With DFT (r2SCAN), we obtain for LaZnGe (P63/mmc) a volume of 23.2 Å³ per atom. When Ba5Si2N6 (P212121) is measured, the volume is 18.66 Å³/atom (diffraction). Calculations on Ba5Si2N6 (C2/m) with DFT (r2SCAN) yield a volume of 19.0 Å³ per atom. Calculations on ordered Ba0.625Ca0.375 (P4/mmm) with DFT (r2SCAN) yield a volume of 58.0 Å³ per atom. With DFT (r2SCAN), we obtain for Hf3Lu4O12 (P-1) a volume of 12.6 Å³ per atom. Calculations on GaMgAs (Cmcm) with DFT (r2SCAN) yield a volume of 20.5 Å³ per atom. Calculations on Nb3SeI3Br4 (P3m1) with r2SCAN+rVV10 yield a volume of 28.3 Å³ per atom. With r2SCAN+rVV10, we obtain for La5As4S (Immm) a volume of 28.6 Å³ per atom. Calculations on PdCo2Zr (P4/mmm) with DFT (r2SCAN) yield a volume of 14.2 Å³ per atom. Calculations on CaIr4Si2 (P42/mnm) with DFT (r2SCAN) yield a volume of 15.7 Å³ per atom. With r2SCAN+rVV10, we obtain for PbNa2Br4 (Cmmm) a volume of 30.3 Å³ per atom. With r2SCAN+U, we obtain for Fr2LiCr3F12 (R-3m) a volume of 15.2 Å³ per atom. Calculations on SnAuNi (F-43m) with DFT (r2SCAN) yield a volume of 18.1 Å³ per atom. With r2SCAN+U, we obtain for UBa2CsO5 (Immm) a volume of 20.3 Å³ per atom. With DFT (r2SCAN), we obtain for Rh6BaSiSb3 (P-6m2) a volume of 17.8 Å³ per atom. Calculations on Cs3Pu2Cl8 (P-1) with r2SCAN+rVV10 yield a volume of 35.0 Å³ per atom. Experiment gives C5H11KO8S (P21) a volume of 8.87 Å³/atom (140 K, diffraction). With r2SCAN+rVV10, we obtain for C5H11KO8S (P21) a volume of 8.5 Å³ per atom.